1. Pt₂RuZn (I4̄m2): PET-OMat-S (machine-learned potential) volume 14.7 Å³/atom
2. C₆H₄ClNO₂ (P1): rVV10 volume 10.9 Å³/atom [measured: volume 11.08 Å³/atom (90 K, diffraction)]
3. BaBO3 (P1): SevenNet-0 (machine-learned potential) volume 16.5 Å³/atom
4. BeGe₂N₄Zn (I4̄): BEEF-vdW volume 10.6 Å³/atom
5. B₂NP (P3m1): WC volume 8.8 Å³/atom
6. Cu₈Ru (I4/mmm), at p = 9 GPa: PET-MAD-S 1.6 (machine-learned potential) volume 11.2 Å³/atom
7. Al₂GaPd₂ (C2/m): PET-OMat-S (machine-learned potential) volume 16.5 Å³/atom
8. MgTiZn2 (Fm-3m): hybrid DFT (HSE06) volume 16.2 Å³/atom